Simulation summary

alpha-titanium silicon carbide; r2SCAN, Reuss's bound at 300 K; r2SCAN Reuss-averaged bulk modulus at 300 K 186.0 GPa [measured: bulk modulus 206 GPa (diamond-anvil cell XRD)]
Sn4KSe8 in R-3m, No. 166; r2SCAN+rVV10, Reuss's bound at 300 K; r2SCAN Reuss-averaged bulk modulus at 300 K 11.9 GPa